DFT results

1. Tl4(SeO3)(SeO4) (space group Cm): r2SCAN+rVV10 calculated minimum direct band gap 3.04 eV
2. K2LiYF6 (space group Fm-3m): r2SCAN meta-GGA total magnetic moment per atom 0.0 μ_B/atom
3. KMo2Cl5F2 (space group C2): r2SCAN meta-GGA formation energy -1.8 eV/atom
4. Sn3WO6 (space group C2/c): r2SCAN+rVV10 calculated density 6.50 g/cm3, formation energy ΔE_cp relative to the most competing phases 35 meV per atom, cohesive energy of the solid 5.39 eV/atom
5. Rb2LiYF6 (space group Fm-3m): r2SCAN meta-GGA calculated density 4.07 g/cm3, formation energy ΔE_cp relative to the most competing phases 29 meV per atom, cohesive energy of the solid 4.83 eV/atom
6. ellisite (Tl3AsS3): rev-vdW-DF2 formation energy -0.3 eV/atom
7. Pb3Ti4F18 (space group R-3): r2SCAN meta-GGA formation energy -3.2 eV/atom
8. Sc3Zr3C2S4 (space group P-6m2): r2SCAN meta-GGA bulk modulus K 141 GPa
9. LiMn2AgAs2 (space group P4222): HSE06 hybrid DFT calculated minimum direct band gap 1.28 eV, calculated density 5.34 g/cm3
10. K2CuNbSe4 (space group Fddd): r2SCAN+rVV10 calculated density 4.02 g/cm3, formation energy ΔE_cp relative to the most competing phases -5 meV per atom, cohesive energy of the solid 4.03 eV/atom
11. ScNi4Hg (space group F-43m): r2SCAN meta-GGA rigidity modulus 77 GPa, Young's modulus (Y) 200 GPa
12. Ti7S12 (space group P-1): r2SCAN meta-GGA cell volume per atom 19 Å3/atom
13. Li5BiS4 (space group R-3m): r2SCAN+rVV10 cell volume per atom 18 Å3/atom
14. CaPd2Si (space group R-3m): r2SCAN meta-GGA cell volume per atom 19 Å3/atom
15. rhodochrosite (manganese(II) carbonate) (space group R-3c): r2SCAN+U+rVV10 calculated minimum direct band gap 4.44 eV
16. lutetium trifluoride (LuF3) (space group Pnma): r2SCAN meta-GGA rigidity modulus 45 GPa, Young's modulus (Y) 113 GPa
17. Rb2Pd5O10 (space group C2/m), no spin: r2SCAN meta-GGA cell volume per atom 17 Å3/atom
18. Tl2YAuTe3 (space group P21/m): r2SCAN+rVV10 formation energy -0.8 eV/atom
19. RbVF3 (space group P63/mmc): HSE06 hybrid DFT calculated minimum direct band gap 4.11 eV
20. CoCrO(AsO4) (space group C2/c): r2SCAN+U calculated density 4.76 g/cm3, formation energy ΔE_cp relative to the most competing phases 32 meV per atom
21. elpasolite Rb2NaYF6: r2SCAN meta-GGA cell volume per atom 17 Å3/atom [expt.: volume 17.59 Å³/atom (diffraction)]
22. RbAgThTe3 (space group Cmcm): DFT (PBE) formation energy -1.0 eV/atom
23. Li3TaO4 (space group P2/c): r2SCAN meta-GGA bulk modulus K 101 GPa
24. CsMn4AsSe3 (space group Amm2): r2SCAN+rVV10 cell volume per atom 29 Å3/atom
25. Ca2VO4 (space group Cmce): r2SCAN+U+rVV10 calculated density 3.94 g/cm3, formation energy ΔE_cp relative to the most competing phases 12 meV per atom
26. Ni6CuAl (space group P4/mmm): r2SCAN meta-GGA formation energy -0.2 eV/atom
27. FeNbSe2 (space group P3m1): r2SCAN+rVV10 formation energy -0.5 eV/atom
28. ordered Ba1.5Sr0.5NdZn6 (space group Imm2): r2SCAN meta-GGA formation energy -0.3 eV/atom
29. CrWF6 (space group R-3): r2SCAN meta-GGA cell volume per atom 13 Å3/atom
30. U5N4S (space group R-3m), compare: mixture: BEEF-vdW DFT formation energy E_form (BEEF-vdW) -1.319 eV/atom, formation energy uncertainty from the BEEF-vdW ensemble 0.294 eV/atom, ensemble uncertainty of the reaction energy for formation from the competing phases 7 meV per atom, share of ensemble functionals that energetically favor it over the mixture of competing phases 0.0 %
31. Nb6Co8Be8Al7 (space group Fm-3m): DFT (PBEsol) calculated density 6.27 g/cm3, DOS at the Fermi level 0.30 per eV per atom
32. IrTeBr (space group C2/m): HSE06 hybrid DFT calculated minimum direct band gap 1.52 eV